{"formula": "ScNb₂B₆", "sg": "P6/mmm", "xc": "GGA-PBEsol", "density of states within about 0.2 eV of the Fermi energy [states/eV per atom]": 0.208, "G_VRH [GPa]": 237.8, "modulus of elasticity (Hill average) [GPa]": 552.0, "C11 [GPa]": 609.9, "C12 [GPa]": 86.29, "C13 [GPa]": 151.4}
{"formula": "PbCd₃S₄", "sg": "I-42m", "xc": "LAK", "electron band mass [m_0]": 0.61}
{"formula": "FeCo₂Pt", "sg": "P4/mmm", "xc": "r²SCAN", "a [Å]": 3.659, "c-axis lattice parameter [Å]": 3.714, "density [g/cm^3]": 12.32, "⟨d_NN⟩ [Å]": 2.587}
{"formula": "Rb3Ag3Sb2", "sg": "R-3m", "xc": "r2SCAN+D3(BJ)", "cell volume per atom [Å3/atom]": 32.8}
{"formula": "Y6Ru4AgAu", "sg": "I4/mmm", "xc": "vdW-DF3-opt1", "cell volume per atom [Å3/atom]": 20.3}
{"formula": "BaIn₂O₄", "sg": "P2₁/m", "xc": "HISS+SOC", "cell volume per atom [Å3/atom]": 15.4, "expt.": "BaIn2O4 (P21/c): volume 14.68 Å³/atom (diffraction)"}
{"formula": "MgHfZn₂", "sg": "Fm-3m", "xc": "LDA", "density of states within about 0.2 eV of the Fermi energy [states/eV per atom]": 0.276, "average Fermi velocity [10⁵ m/s]": 6.131}
{"formula": "GaAlAs2", "sg": "Pmm2", "case": "on the lattice of GaAlP2", "xc": "HSE", "computed min. direct gap [eV]": 1.827}
{"formula": "Ge₅Si₂C", "sg": "Cmm2", "xc": "HSE", "remark": "without LO-TO splitting", "ω_max(Γ) [1/cm]": 604}
{"formula": "CoPt2NiSi2", "sg": "R3m", "case": "+1.5% biaxial strain in the (0001) plane", "xc": "SevenNet-0 (machine-learned potential)", "remark": "doubtful: it relaxed to a cell whose proportions differ from the given one's by over 8%", "softest optical mode frequency at q = 0 (negative if unstable) [1/cm]": 62.00}
{"formula": "SrBaBr₂", "sg": "R-3m", "xc": "MACE-MPA-0 (machine-learned potential)", "remark": "doubtful: it relaxed to a cell whose proportions differ from the given one's by over 8%", "compression modulus [GPa]": 10}
{"formula": "HfZr₂C₂", "sg": "R-3m", "xc": "r²SCAN", "computed band gap [eV]": 0.00}